{"compound": "cinnabar (HgS)", "system": "ε_biax = -0.75% in the (10-10) plane", "expt.": "unstrained HgS (P3221): band gap 2.0 eV", "method": "PBEsol+D3(BJ)", "calculated direct band gap [eV]": 0.684}
{"compound": "monoclinic InGaAlP3", "space_group": "Cm", "method": "MACE-MPA-0 (machine-learned potential)", "lowest Γ-point phonon frequency excluding acoustic modes (imaginary reported as negative) [1/cm]": 64.99}
{"compound": "α-Si3N4", "space_group": "P31c", "system": "uniaxial [0001] strain of +2.4%", "method": "GFN1-xTB (tight binding)", "E(ε) − E(0) [meV per atom]": 5.628, "uniaxial normal stress (compression negative) [GPa]": 6.508}
{"compound": "tetragonal Pt2CuAl", "space_group": "P4/mmm", "system": "+3% uniaxial deformation along [110], cell otherwise fixed", "method": "MACE-MPA-0 (machine-learned potential)", "E(ε) − E(0) [meV per atom]": 12.21, "uniaxial normal stress (compression negative) [GPa]": 8.735}
{"compound": "Cu", "expt.": "C44 75 GPa (single crystal, 300 K), Poisson's ratio 0.36 (>99.95% purity), longitudinal speed of sound 4.76 km/s (polycrystal, 295 K), transverse speed of sound 2325 m/s, or 2.325 km/s (fcc), Debye temperature 345 K (approximate)", "method": "GGA-PBEsol", "elastic stiffness coefficient c44 [GPa]": 91.79, "Poisson's ratio (Voigt–Reuss–Hill average)": 0.342, "longitudinal wave speed cL in a polycrystal [km/s]": 5.142, "polycrystalline transverse sound velocity [km/s]": 2.519, "Debye temperature derived from elastic moduli [K]": 373.9}
{"compound": "ordered ZrS0.5Se1.5", "system": "two-dimensional crystal", "method": "GGA-PBEsol", "electron affinity [eV]": 5.60}
{"compound": "orthorhombic ordered TiSi0.75Ge0.25", "space_group": "Pmmm", "system": "ε_biax = -1% in the (010) plane", "method": "GGA-PBEsol", "atomic volume [Å³ per atom]": 14.4}
{"compound": "Ti2VCN2", "space_group": "Imm2", "method": "PET-MAD-S 1.6 (machine-learned potential)", "bulk modulus K [GPa]": 266}